Crystal	Space group	Case	Method	Remark	Result	experiment
Ti4AuAg	P4/mmm	neutral Ti-on-Au antisite, 24-atom cell, from the pure elements	r²SCAN	-	ΔE_f 1.5 eV	-
ordered PbS0.75Te0.25	Amm2, #38	neutral lead-on-tellurium antisite, 32 atoms per supercell, pure elements as reference	MS2	doubtful: it includes the strain energy of another functional's geometry	ΔE_f 2.5 eV	-
Ti3Ru2Sn3	P-62m	(10-10) surface, 18.8 Å film	HSE06	-	D(E) averaged from about 0.2 eV below to about 0.2 eV above E_F 0.462 states/eV per atom	-
Ge2Sb4Se3Te5	Cm, #8	arsenic dopant on a tellurium site (site 5 of 5), 1 of 15 replaced	rVV10	-	ΔE_sub 0.4 eV	-
Pt2TaSe5Te	Cm, #8	antimony dopant on a tellurium site, 1 of 6 replaced	r²SCAN+D3(BJ)	doubtful: the cells may differ in a second way, such as a distortion that only some of them made, so their differences needn't come from the stated change	ΔE_sub 0.5 eV	-
Sr4O3F2	C2/m	(001) surface, 15.3 Å film	PBEsol+D3	-	γ_surf 0.5 J/m2	-
Ti3GeN2	P63/mmc, #194	sulfur dopant on a nitrogen site, 1 of 16 replaced	HSE06	-	D(E) averaged from about 0.4 eV below to about 0.4 eV above E_F 0.339 states/eV per atom	-
AgAlS2 (silver aluminium sulfide)	P3m1, #156	-	TASK	-	calculated widest gap in the density of states around E_F 3.132 eV; calculated energy of the lowest unoccupied state relative to the highest occupied state 3.132 eV	AgAlS2 (I-42d): band gap 3.13 eV (single crystal, room-temperature gap)
ZrTiB4	P6/mmm	Nb substituting for Ti, 25% Nb	HSE06	-	D(E) averaged from about 0.4 eV below to about 0.4 eV above E_F 0.136 states/eV per atom	-
ZrPtGe	P63mc	-	HSE06	-	D(E) averaged from about 0.2 eV below to about 0.2 eV above E_F 0.203 states/eV per atom	-
Hf2ZrTi2S10 (hafnium zirconium titanium sulfide)	P3m1, #156	chlorine dopant on a sulfur site (site 8 of 10), 1 of 30 replaced	r²SCAN+rVV10	doubtful	net magnetic moment of the simulation cell (spin only) 0.458 μ_B; largest single-site spin moment (m_max) 0.065 μ_B	-
MgAuCu2 intermetallic	I4/mmm, #139	-	LDA	doubtful: it includes the strain energy of another functional's geometry	formation enthalpy -0.2 eV/atom	-
CaAuAs (calcium gold arsenide)	P31m, #157	silicon dopant on an arsenic site (next to 3 Au and 6 Ca), 1 of 9 replaced	PET-MAD-S 1.6 (machine-learned potential)	-	ΔE_sub 1.0 eV	-
D03 GaFe3	Fm-3m, #225	mercury dopant on a gallium site, with 25% mercury	HSE06	doubtful: the average over energy may be far from the value at the Fermi level itself, and can even change the other way	D(E) averaged from about 0.4 eV below to about 0.4 eV above E_F 0.382 states/eV per atom; DOS spin polarization near E_F -37.38 %	-
Ag4TeO4S	P213, #198	carbon dopant on a sulfur site, 1 of 4 replaced	r²SCAN	-	lattice constant a 8.625 Å; avg. dopant–NN distance (4 neighbors) 1.392 Å; relative variation of the volume per atom -3.971 %	-
FeCo5	P-62m	-	vdW-DF-cx	-	D(E) averaged from about 0.4 eV below to about 0.4 eV above E_F 1.284 states/eV per atom; DOS spin polarization near E_F -39.39 %; largest single-site spin moment (m_max) 2.404 μ_B	-
TiSi2-type Al2Ru(1 0 0) slab	-	thickness t = 5.9 Å	SCAN	-	electron work function 4.5 eV	-
K5H4F	Immm	(100) surface, 7.8 Å film	HISS	-	valence band maximum below the vacuum level 4.4 eV	-
ZnMg3Cd4S2Te6	Cm, #8	-	LDA	doubtful: it includes the strain energy of another functional's geometry	formation energy referenced to the P3m1 phases of Cd2Zn2STe3 and Cd2Mg2STe3 -19.26 meV/atom	-
BeSiSb2	I-42d	(110) surface, 10.2 Å film	HSE06	doubtful: it includes the strain energy of another functional's geometry	γ_surf 0.8 J/m2	-
4Ha-tantalum diselenide	-	platinum dopant on a tantalum site (site 1 of 3), 1 of 16 replaced	r²SCAN	doubtful: the cells may differ in a second way, such as a distortion that only some of them made, so their differences needn't come from the stated change	D(E) averaged from about 0.4 eV below to about 0.4 eV above E_F 0.477 states/eV per atom	-
HfZr2Ti2N5 (hafnium zirconium titanium nitride)	I4mm, #107	neutral titanium-on-zirconium antisite (site 2 of 2), calculated in a cell of 50 atoms	OFR2	-	D(E) averaged from about 0.4 eV below to about 0.4 eV above E_F 0.410 states/eV per atom	-
Pa (protactinium)	I4/mmm, #139	substitutional zirconium, 1 of 32 replaced	r²SCAN	-	lattice constant a 3.922 Å; unit-cell edge length c 3.172 Å; avg. dopant–NN distance (10 neighbors) 3.206 Å; relative variation of the volume per atom -0.193 %	-
Ba4SbSe2Br	I4/mmm, #139	sulfur dopant on a selenium site, 1 of 8 replaced	r²SCAN+D4	doubtful: it includes the strain energy of another functional's geometry	ΔE_sub 0.0 eV	-
Sn2Si5C4Ge3	P1, #1	neutral missing carbon atom (site 4 of 4), calculated in a cell of 28 atoms	HISS	-	D(E) averaged from about 0.4 eV below to about 0.4 eV above E_F 0.118 states/eV per atom	-
Ni4AgS8	F-43m	(001) surface, 9.6 Å film	r²SCAN	-	D(E) averaged from about 0.2 eV below to about 0.2 eV above E_F 0.449 states/eV per atom	-
FeCo4Ni intermetallic	P3m1, #156	(11-20) slab, thickness t = 7.4 Å	HSE12	doubtful: it includes the strain energy of another functional's geometry	γ_surf 0.7 J/m2	-
KTlCl2 (potassium thallium chloride)	Fm-3m, #225	(1 1 0) slab, thickness t = 5.3 Å	TASK	-	valence band maximum below the vacuum level 6.0 eV	-
ScInAl intermetallic	P-6m2, #187	-	HSE06	-	D(E) averaged from about 0.4 eV below to about 0.4 eV above E_F 0.353 states/eV per atom	-
Mg2Au9 intermetallic	P-1, #2	neutral missing gold atom (site 2 of 5), calculated in a cell of 33 atoms	LDA (VWN)	-	D(E) averaged from about 0.4 eV below to about 0.4 eV above E_F 0.281 states/eV per atom	-
Sr2ZnS3 (strontium zinc sulfide)	Pnma, #62	phosphorus dopant on a sulfur site (site 2 of 3), 1 of 24 replaced	r²SCAN+D3(BJ)	-	net magnetic moment of the simulation cell (spin only) 1 μ_B; largest single-site spin moment (m_max) 0.419 μ_B	-
SrCoNi2	R-3m	(11-20) surface, 8.0 Å film	LDA	-	D(E) averaged from about 0.2 eV below to about 0.2 eV above E_F 1.328 states/eV per atom; DOS spin polarization near E_F -57.65 %; largest single-site spin moment (m_max) 1.614 μ_B	-